Task: estimate the HSE06 result for rhombohedral BaLi$_{4}$P$_{2}$ (#166).
Answer: calculated least direct gap 2.00 eV

Task: estimate the HSE06 result for ZnBeO2 (Pna21).
Answer: calculated least direct gap 4.71 eV

Task: estimate the r²SCAN result for the (103) surface plane of orthorhombic Th$_{5}$As$_{4}$Se (#71).
Answer: work function 2.9 eV

Task: estimate the r²SCAN+rVV10 result for monoclinic GaNdTe$_{2}$ (#11).
Answer: lattice thermal conductivity in its best direction at 300 K by the Boltzmann equation in r2SCAN 1.31 W/(m K)

Task: estimate the PBEsol result for monoclinic Al$_{3}$ZnSr$_{2}$ (#8).
Answer: shear modulus 33 GPa and Young's modulus 80 GPa

Q: What does HSE06 give for orthorhombic GaLaOSe$_{2}$ (#29)?
A: The calculated least direct gap is 2.61 eV and the calculated band gap with spin-orbit coupling is 2.46 eV.

Task: estimate the HSE06+D3 result for rhombohedral gallium monotelluride (GaTe) (#166).
Answer: net magnetic moment 0.0 μB per atom

Task: estimate the HSE06 result for scheelite SrWO4 (I41/a).
Answer: static dielectric constant 9
Experiment gives it a static permittivity of 8.1 (scheelite, ceramic, at microwave frequency).

Task: estimate the r²SCAN+rVV10 result for the (0001) surface of Sn2O3 (R-3).
Answer: ionization potential 5.6 eV

Task: estimate the r²SCAN result for tetragonal ZnMg$_{3}$Y$_{4}$ (#123) (remark: the magnetic order is undecided).
Answer: largest atomic moment 0.12 μB, magnetisation 0.02 T and size of the spin polarisation at Fermi level 5 %

Task: estimate the r²SCAN result for tetragonal Ga$_{4}$CuPt (#123).
Answer: shear modulus 32 GPa and Young's modulus 87 GPa

Q: What does r²SCAN give for orthorhombic InYS$_{3}$ (#62)?
A: The calculated band gap is 1.4 eV.

Q: What does r²SCAN+U, with HSE06's ε∞ give for tetragonal V$_{3}$K$_{2}$O$_{8}$ (#100)?
A: The static dielectric constant is 9.

Task: estimate the PBEsol result for Ca2InN (Cmcm).
Answer: volume 21 Å³ per atom
In the lab, Ca2InN (Cmcm) shows a volume of 22.16 Å³/atom (diffraction).

Q: What does r²SCAN give for monoclinic diyttrium trisulfide (Y$_{2}$S$_{3}$) (#12)?
A: The net magnetic moment is 0.0 μB per atom.

Task: estimate the HSE06 result for LiBaSb (P63/mmc).
Answer: formation energy -1.1 eV per atom